Ti2PBi (space group P63/mmc), (11-20) surface, 3.6 Å film by PBEsol → surface energy 1.21 J/m2
GaAl$_{4}$P$_{2}$Sb$_{3}$ (space group Cm) by OFR2 → hole mass (harmonic mean over directions) 0.226 m_e
La$_{2}$RhSn$_{4}$ (space group Amm2) by r2SCAN+SOC (remark: doubtful: it includes the strain energy of another functional's geometry) → formation energy -0.79 eV/atom
NbIr (space group Pmma), magnesium incorporated on the niobium sublattice (site 2 of 2), 1 in 12 by vdW-DF3-opt2 (remark: doubtful: it includes the strain energy of another functional's geometry) → substitution energy 0.76 eV
Zn7Al (space group Fm-3m), neutral Al vacancy, 32-atom cell by LDA (VWN) (remark: doubtful) → density of states within about 0.4 eV of the Fermi level 0.336 states/eV per atom
SnSi$_{3}$Ge$_{4}$C$_{8}$ (space group Fmm2) by HSE06 → formation energy 0.20 eV/atom
IrPTe (space group Pmn2$_{1}$), (1 0 0) surface plane, 9.6 Å film by WC → work function 4.86 eV
chalcopyrite ZnSnAs$_{2}$, vanadium incorporated on the zinc sublattice, 1 in 8 by HSE06 (remark: doubtful: the moment doesn't fit the electron count, so bands are partly filled on this k-mesh) → calculated widest gap near the Fermi level 0.478 eV, calculated gap between filled and empty levels 0.000 eV, net spin moment of the cell 2.75 μB, largest spin moment on one atom 2.395 μB [experiment: undoped ZnSnAs2 (I-42d): band gap 0.7 eV (polycrystal, thermal gap from Arrhenius slope of high-temperature conductivity)]
YRh2NiSi2 (space group Imma), Pt substituting for Ni, 1 in 6 by r2SCAN-L (remark: doubtful: it includes the strain energy of another functional's geometry) → substitution energy -0.29 eV
NbV$_{2}$Ga$_{2}$, thin film exposing the (001) face, about 10 Å thick ({110} on the underlying tetragonal axes), with Ti for the outermost V by r2SCAN → density of states within about 0.2 eV of the Fermi level 0.690 states/eV per atom, spin polarisation near the Fermi level 18.81 %, largest spin moment on one atom 0.858 μB
MgZn$_{2}$O$_{3}$ (space group C222$_{1}$), (1 1 0) surface plane, 12.9 Å film by HSE06 → electron affinity 4.09 eV
YCu$_{4}$Ga (space group Cmmm), neutral yttrium monovacancy, 36-atom cell by HSEsol → density of states within about 0.4 eV of the Fermi level 0.375 states/eV per atom
Sc$_{3}$Pd$_{2}$NiSn$_{3}$ (space group P$\bar{6}$2m), neutral scandium monovacancy, 27-atom cell, from the pure elements by PBEsol → formation energy 2.81 eV
TeS$_{2}$ (space group C2) by HSE06+D3 → lattice constant a 8.444 Å, lattice constant b 4.361 Å, lattice constant c 4.814 Å, density 3.592 g/cm³, mean distance to the nearest neighbour 2.176 Å, β of the conventional cell 90.29 °
Ti$_{2}$AlC (space group R$\bar{3}$m), neutral aluminum monovacancy, 28-atom cell by r2SCAN → density of states within about 0.4 eV of the Fermi level 0.468 states/eV per atom
HgPo (space group P3121) by PET-MAD-S 1.6 (machine-learned potential) → lowest optical phonon at the zone centre (negative if imaginary) 24.48 cm⁻¹
Cs2AgNbS4 (space group Fddd), (010) surface, 10.6 Å film by HISS+SOC → ionization potential 5.60 eV
SrIr$_{5}$Zn$_{7}$ (space group C2), indium incorporated on the zinc sublattice (next to 5 Ir, 1 Sr and 4 Zn), 1 in 14 by PBEsol → substitution energy 0.19 eV
AgCd$_{2}$GaS$_{4}$ (space group Pmn2$_{1}$) by r2SCAN → lattice constant a 8.175 Å, lattice constant b 6.927 Å, lattice constant c 6.631 Å [experiment: a = 8.139, b = 6.939, c = 6.601 Å (293 K, diffraction, on the paper's own axes)]
Ta$_{2}$RuNiSn$_{2}$ (space group I$\bar{4}$2d), (1 1 0) surface plane, 6.4 Å film by r2SCAN → mean distance to the nearest neighbour 2.546 Å, distance between the film's outermost nuclei 4.786 Å, shortest distance between two atoms 2.486 Å
SrAu4Zn6 (space group P-6m2), neutral Zn vacancy (11-fold site), 33-atom cell, from the pure elements by TM (remark: doubtful: it includes the strain energy of another functional's geometry) → formation energy 1.17 eV
YSc3Ru6Ni2 (space group R3m) by PBEsol → formation energy -0.37 eV/atom
InAl$_{2}$NAs$_{2}$ (space group P1) by r2SCAN → density of states within about 0.4 eV of the Fermi level 0.062 states/eV per atom
CdO (space group R3m), nitrogen incorporated on the oxygen sublattice (site 1 of 3), 1 in 12 by r2SCAN → net spin moment of the cell 1.031 μB, largest spin moment on one atom 0.619 μB
SrAg3Al2 (space group Cmcm), neutral N interstitial, 24-atom cell by r2SCAN → density of states within about 0.4 eV of the Fermi level 0.324 states/eV per atom
Hf4FeSi (space group P4/mcc), (110) surface, 9.0 Å film by LDA → work function 2.94 eV
SrNiGe$_{2}$ (space group Cmcm) by N12 → density of states within about 0.2 eV of the Fermi level 0.519 states/eV per atom
CaLa$_{5}$ (space group P4/mmm), zirconium incorporated on the calcium sublattice, 1 in 4 by r2SCAN+SOC → substitution energy 0.84 eV
Ba$_{5}$P$_{4}$ (space group Cmce), lanthanum incorporated on the barium sublattice (14-fold site), 1 in 20 by PBEsol → substitution energy 0.20 eV
Fe15PdB8 (space group Imm2) by r2SCAN → lattice constant a 7.244 Å, lattice constant b 8.526 Å, lattice constant c 7.254 Å
Ti$_{4}$Mn$_{4}$Co$_{4}$Sn$_{3}$Ge (space group P$\bar{4}$3m) by HSE06 → calculated band gap 1.02 eV
K2ZnGe2O6 (space group C2221), In substituting for Zn, 1 in 4 by HSE06 → substitution energy 2.02 eV